DFT results

With HISS, we obtain for YSc3In2N6 in P3m1, #156 (+4.5% equibiaxial strain in (10-10)) a calculated direct band gap of 2.417 eV, an E_strain of 61.78 meV per atom and a direction-averaged in-plane stress σ_ip (positive for tension) of 16.61 GPa. With DFT-r2SCAN, we obtain for NaDyS2 in R-3m, #166 (+2% equibiaxial strain in (11-20)) a total magnetic moment per atom of 1.25 μB/atom. With DFT-r2SCAN, we obtain for Na2Li2PtO4 in C2/m, #12 (remark: doubtful) a hole effective mass m_h* harmonically averaged over directions of 2.345 m_0. Calculations on Pt2Se3Te in P3m1 (-1% uniaxial strain along [1-100]) with DFT (LDA) yield a calculated E_g of 0.00 eV. With DFT-PBEsol, we obtain for InGaAsP in P-4m2 (-0.75% uniaxial strain along [001]) a calculated E_g of 0.39 eV. With SevenNet-0 (machine-learned potential), we obtain for BaCu2Sn in R-3m a bulk modulus of 47 GPa. Calculations on ordered La2Si0.5Ge0.5S in I-4m2, #119 with DFT (LDA) (remark: doubtful: the average over energy may be far from the value at the Fermi level itself, and can even change the other way) yield a DOS within ~0.2 eV of E_F of 0.360 states/eV per atom. Calculations on MgGeO3 in P21/m, #11 (+3.6% equibiaxial strain in (001)) with HSE06+D3 yield a calculated E_g of 4.84 eV. In experiments on unstrained MgGeO3 (Pbca), the optical gap is 5.68 eV (polycrystal, 295 K, diffuse reflectance). Calculations on ZrV3B8 in P6/mmm, #191 with DFT-PBEsol yield a bulk modulus of 284 GPa. With PET-OMat-S (machine-learned potential), we obtain for Cs2HgI in Cmcm, #63 a bulk modulus of 5 GPa. Calculations on Ba2Pd3 in Immm, #71 with DFT-r2SCAN yield a Debye temperature from elastic constants of 178.8 K. Calculations on LiK2BiCl6 in R3, #146 with DFT-PBEsol yield a calculated direct band gap of 3.932 eV. Calculations on ordered Pd2In0.5Ga0.5Al2 in C2/m, #12 (pressurized to 3 GPa) with DFT-PBEsol yield an average volume per atom of 16.2 Å³ per atom. Calculations on Co8Al3C in P422 with PBEsol+SOC yield a DOS within ~0.4 eV of E_F of 1.180 states/eV per atom, a largest atomic spin magnetic moment of 1.081 μB and a largest absolute orbital contribution to an atom's magnetic moment of 0.051 μB. Calculations on LiInTe2 in P-3m1 (-0.75% uniaxial strain along [11-20]) with MS1 yield an average volume per atom of 26.9 Å³ per atom. With DFT-PBEsol, we obtain for BaSnO3 in R-3c, #167 (remark: doubtful: the cell may not be fully relaxed) an average electronic part of the relative permittivity of 4.962. As measured, BaSnO3 (cubic perovskite, Pm-3m) has an electronic permittivity of 4.3 (single crystal, 300 K, spectroscopic ellipsometry). With PET-OMAD-S (machine-learned potential), we obtain for CsRbTe in F-43m, #216 (remark: without LO-TO splitting) a highest-frequency Γ mode without LO–TO splitting of 77 cm-1. Calculations on MgCdSe2 in Pc with r2SCAN+D4 yield an average electronic part of the relative permittivity of 5.588 and a static refractive index n(0) averaged over directions of 2.364. Calculations on Y6BiO12 in R-3, #148 with r2SCAN+SOC yield an average volume per atom of 13.9 Å³ per atom. With DFT-r2SCAN, we obtain for PrAgGa2Al in I-4m2 a ΔE_f of -0.57 eV/atom. Calculations on SrPt4In in F-43m, #216 with DFT-r2SCAN yield an a of 7.685 Å, a crystal density of 14.38 g/cm^3 and an average nearest-neighbour interatomic distance of 2.864 Å. With DFT-PBEsol, we obtain for Mg5O2Te3 in I-4m2 (remark: doubtful: two programs disagree under PBEsol) a birefringence n_∥ − n_⊥ relative to the optic axis of 0.066. With LDA (VWN), we obtain for Ba3ZnO in Pm-3m, #221 (constrained to the Ca3ZnO lattice) a DOS within ~0.2 eV of E_F of 0.942 states/eV per atom. With DFT-PBEsol, we obtain for Mo2Nb2CN3 in Pmm2 an average volume per atom of 10.3 Å³ per atom. Calculations on BeOsGe in I4mm with DFT-r2SCAN yield a crystal density of 12.40 g/cm^3, an average nearest-neighbour interatomic distance of 2.487 Å, an a of 3.051 Å, a c-axis length of 7.823 Å and an average distance from the Ge site to its 10 nearest neighbors of 2.550 Å. Calculations on Al2In2BiAsSb2 in Fmm2, #42 with DFT-r2SCAN yield an average volume per atom of 31.0 Å³ per atom. With DFT-HSE06, we obtain for MoIr in P4/mmm, #123 a DOS within ~0.2 eV of E_F of 0.336 states/eV per atom and an average electron speed at the Fermi level of 10.31 10⁵ m/s. Calculations on ordered In0.5Ga0.5Sb in R3m, #160 with DFT-PBEsol yield an average volume per atom of 31.6 Å³ per atom. With PET-OMAD-S (machine-learned potential), we obtain for HfTaAg in P4/nmm, #129 a lowest optical-branch frequency at the BZ center (negative for an imaginary mode) of 70.12 cm-1. With PET-MAD-S 1.6 (machine-learned potential), we obtain for CsNaHgF6 in P3m1 a ΔE_f of -1.90 eV/atom. Calculations on MgSbTe2Br in C2/m, #12 (constrained to the MgSbSe2Br lattice) with DFT-HSE06 yield a calculated direct band gap of 1.673 eV. With DFT-r2SCAN, we obtain for CaMg2Au2 in I4/mmm, #139 a (ρλ)_c of 12.14 10⁻¹⁶ Ω m².